Calculated properties

HSE06 gives Zn₂SnSe₄ in I-42m, tetragonal a volume per atom of 26.2 Å^3/atom. r2SCAN+rVV10 gives V₄O₃(PO₄)₂ in P-1, triclinic a volume per atom of 10.4 Å^3/atom. r2SCAN+rVV10 predicts that KSbO₂ in C2/c, monoclinic has a volume per atom of 18.1 Å^3/atom. r2SCAN predicts that CeYCo₆B₄ in P6/mmm, hexagonal has a volume per atom of 10.8 Å^3/atom. In experiments on NaNiF3 (Pnma), the volume is 11.42 Å³/atom (diffraction). r2SCAN+U predicts that sodium nickel fluoride (NaNiF₃) in Pnma, orthorhombic has a volume per atom of 11.3 Å^3/atom. r2SCAN+rVV10 gives Sr₃SnSe₄ in Fmm2, orthorhombic a volume per atom of 30.0 Å^3/atom. r2SCAN gives KV₂H₅ in C2/m, monoclinic a volume per atom of 12.5 Å^3/atom. In the lab, Sc3Ni2Si3 (Cmcm) shows a volume of 15.80 Å³/atom (diffraction). PBE predicts that Sc₃Ni₂Si₃ in Cmcm, orthorhombic has a volume per atom of 15.8 Å^3/atom.